Computed values

## Te4Sb3AsCl4 [Cm], -3% (001) biaxial strain, out-of-plane dimension fixed
rVV10 results
lowest Γ-point phonon frequency excluding acoustic modes (imaginary reported as negative): 37.60 cm⁻¹

## Bi2Se3 [R-3c]
r2SCAN meta-GGA results
lowest Γ-point phonon frequency excluding acoustic modes (imaginary reported as negative): 30.80 cm⁻¹
average ε_∞: 15.34
direction-averaged n(0): 3.917
observed: Bi2Se3 (R-3m): electronic permittivity = 25.6 (in the basal plane, infrared reflectivity)

## monoclinic Mo2HfO8 [C2/c], under uniaxial strain of +3% in the [100] direction, other dimensions fixed
PET-OMat-S (machine-learned potential) results
lowest Γ-point phonon frequency excluding acoustic modes (imaginary reported as negative): 62.18 cm⁻¹

## Sn2SrBaTe4 [P2/m]
r2SCAN meta-GGA results
lowest Γ-point phonon frequency excluding acoustic modes (imaginary reported as negative): 27.28 cm⁻¹
average ε_∞: 10.03
direction-averaged n(0): 3.167

## HgCd2MgSeTe3 [Cm]
DFT (PBEsol) results
lowest Γ-point phonon frequency excluding acoustic modes (imaginary reported as negative): 24.20 cm⁻¹

## AgBaSi2P3 [P21/m], cell parameters taken from BaCuSi2P3
r2SCAN meta-GGA results
lowest Γ-point phonon frequency excluding acoustic modes (imaginary reported as negative): 42.77 cm⁻¹
average ε_∞: 9.513
direction-averaged n(0): 3.084

## Sr4Te3 [R-3m], at a pressure of 1 GPa
r2SCAN meta-GGA results
lowest Γ-point phonon frequency excluding acoustic modes (imaginary reported as negative): 40.00 cm⁻¹

## marcasite-type RuAs2 [Pnnm], +3% strain applied along the [001] axis
DFT (PBEsol) results
lowest Γ-point phonon frequency excluding acoustic modes (imaginary reported as negative): 128.0 cm⁻¹
directionally averaged lattice thermal conductivity κ_L at 300 K: 33.87 W/(m K)
direction-averaged lattice contribution to the thermal conductivity at 300 K with every element isotopically pure: 36.25 W/(m K)
observed: unstrained RuAs2 (Pnnm): thermal conductivity = 16 W/(m K) (polycrystal, 295 K, laser flash)